## YN(001) surface in Fm-3m, 9.6 Å film
DFT-LDA results
remark: doubtful: the gap is so narrow that the bands may be crossed or inverted
computed band-gap energy: 0.11 eV
observed: bulk YN (Fm-3m): band gap = 1.5 eV

## WMoS4 in Pmmn, sheet, 1 layer
PBE+D3(BJ) results
computed band-gap energy: 1.79 eV
observed: WMoS4 (alloy, P63/mmc): optical gap = 1.87 eV (1 layer, reflectance contrast at room temperature)

## ferroelectric LiTaO3 in R3c, (11-20) surface, 5.1 Å film
GGA-PBE results
computed band-gap energy: 3.92 eV
observed: bulk LiTaO3 (R3c): band gap = 4.7 eV

## LiOH in P4/nmm, two-dimensional (2D) nanosheet, 1 layer
r2SCAN+D4 results
computed band-gap energy: 4.72 eV

## Ti3Ag(0001) surface in P6_3/mmc, 9.6 Å film
DFT-LDA results
computed band-gap energy: 0.00 eV

## ε-TaN(10-10) surface in P-62m, 12.0 Å film
GGA-PBEsol results
computed band-gap energy: 0.00 eV
observed: bulk TaN (ε, hexagonal, P-62m): band gap = 0 eV (a metal, no gap)

## wurtzite MgTe in P63mc, (10-10) surface, 11.9 Å film
GGA-PBEsol results
computed band-gap energy: 2.45 eV
observed: bulk MgTe (β, wurtzite, P63mc): band gap = 3.49 eV (direct)

## beta-GeTe(100) surface, 6.0 Å film
GGA-PBEsol results
computed band-gap energy: 0.58 eV
observed: bulk GeTe (amorphous): optical gap = 0.7 eV (amorphous)